Q: What does PBEsol give for Si11 Sn1 (space group Cm)?
A: The cell length a is 20.30 angstrom, the lattice parameter b is 3.905 angstrom, the lattice parameter c is 6.769 angstrom, the crystal density is 2.806 g/cm3, the mean nearest-neighbour distance is 2.363 angstrom and the β angle of the conventional unit cell is 109.4 °.

Task: estimate the PBE result for Li16Nb2N8O (space group R-3).
Answer: cell length a 5.976 angstrom, lattice parameter c 25.46 angstrom, crystal density 2.688 g/cm3, mean nearest-neighbour distance 2.011 angstrom, shortest center-to-vertex distance in the O coordination polyhedron 1.967 angstrom and longest O bond length in the first coordination shell 2.041 angstrom
Experimentally, it has a = 5.984 Å (single crystal, single-crystal diffraction).

Task: estimate the PBEsol result for Cd5 Ga3 (space group Pmmm) (biaxial ε_∥ = +3%, (010) plane).
Answer: cell length a 3.070 angstrom, lattice parameter b 4.026 angstrom, lattice parameter c 13.38 angstrom, crystal density 7.746 g/cm3, mean nearest-neighbour distance 3.017 angstrom and shortest center-to-vertex distance in the Ga coordination polyhedron 2.998 angstrom

Q: What does PBE give for YF₃ (yttrium fluoride) (space group Pnma) (biaxial ε_∥ = +4.5%, (001) plane)?
A: The cell length a is 6.472 angstrom, the lattice parameter b is 7.233 angstrom, the lattice parameter c is 4.357 angstrom, the crystal density is 4.752 g/cm3, the mean nearest-neighbour distance is 2.300 angstrom and the shortest center-to-vertex distance in the Y coordination polyhedron is 2.280 angstrom.
In experiments on YF3 (Pnma), a = 6.353, b = 6.85, c = 4.393 Å (diffraction, on the paper's own axes). In experiments on unstrained YF3 (orthorhombic YF3 type, Pnma), the density is 5.069 g/cm³ (X-ray density, X-ray diffraction).

Q: What does PBEsol give for Al1 Ga1 In2 N4 (space group I4̄) (biaxial ε_∥ = +3%, (001) plane)?
A: The cell length a is 4.874 angstrom, the lattice parameter c is 8.910 angstrom, the crystal density is 6.000 g/cm3, the mean nearest-neighbour distance is 1.985 angstrom, the shortest center-to-vertex distance in the Al coordination polyhedron is 1.911 angstrom and the longest Al bond length in the first coordination shell is 1.911 angstrom.

Task: estimate the LDA result for 4H-silicon carbide.
Answer: cell length a 3.066 angstrom, lattice parameter c 10.04 angstrom, crystal density 3.259 g/cm3 and mean nearest-neighbour distance 1.877 angstrom
In experiments on it, a = 3.08 Å (4H, may contain about 1 at% Al, X-ray diffraction) and the density is 3.22 g/cm³ (4H, 298 K, from lattice parameters).

Task: estimate the PBE result for C4 Mo1 Nb1 Ta2 (space group Cm) (biaxial ε_∥ = +1.6%, (001) plane).
Answer: cell length a 10.56 angstrom, lattice parameter b 3.193 angstrom, lattice parameter c 5.440 angstrom, crystal density 11.01 g/cm3, mean nearest-neighbour distance 2.203 angstrom and shortest center-to-vertex distance in the C coordination polyhedron 2.185 angstrom

Q: What does PBE give for GaN (gallium nitride) (biaxial ε_∥ = +4.5%, (0001) plane)?
A: The cell length a is 3.364 angstrom, the lattice parameter c is 5.143 angstrom, the crystal density is 5.517 g/cm3, the mean nearest-neighbour distance is 1.982 angstrom, the shortest center-to-vertex distance in the N coordination polyhedron is 1.982 angstrom and the longest N bond length in the first coordination shell is 2.030 angstrom.
Experiment gives unstrained GaN (P63mc) a density of 6.1 g/cm³ (298 K). Experiment gives unstrained GaN (hexagonal, P63mc) a = 3.189, c = 5.182 Å (300 K).

Q: What does PBE give for Hf1 Si4 Ti3 (space group Pm) (biaxial ε_∥ = -0.75%, (001) plane)?
A: The cell length a is 5.041 angstrom, the lattice parameter b is 3.653 angstrom, the lattice parameter c is 6.686 angstrom, the crystal density is 5.860 g/cm3, the mean nearest-neighbour distance is 2.501 angstrom and the shortest center-to-vertex distance in the Ti coordination polyhedron is 2.562 angstrom.

Q: What does PBE give for K2Ni12As7 (space group P-6)?
A: The cell length a is 9.533 angstrom and the lattice parameter c is 3.835 angstrom.
In the lab, K2Ni12As7 (P-6) shows a = 9.429, c = 3.743 Å (diffraction).

Task: estimate the LDA result for Hf2 S8 Ti1 Zr1 (space group P4̄2m) (at 5 gigapascals).
Answer: cell length a 6.002 angstrom, lattice parameter c 6.051 angstrom, crystal density 5.732 g/cm3 and mean nearest-neighbour distance 2.408 angstrom

Q: What does PBE give for AlB2-type niobium diboride (at 5 gigapascals)?
A: The cell length a is 3.093 angstrom, the lattice parameter c is 3.301 angstrom, the crystal density is 6.954 g/cm3, the mean nearest-neighbour distance is 2.001 angstrom, the shortest center-to-vertex distance in the Nb coordination polyhedron is 2.432 angstrom and the longest Nb bond length in the first coordination shell is 2.432 angstrom.
Experimentally, NbB2 (AlB2 type (C32), P6/mmm) at ambient pressure has a = 3.089, c = 3.303 Å (ideal composition, X-ray diffraction). Experimentally, NbB2 (hexagonal, P6/mmm) at ambient pressure has a density of 6.97 g/cm³.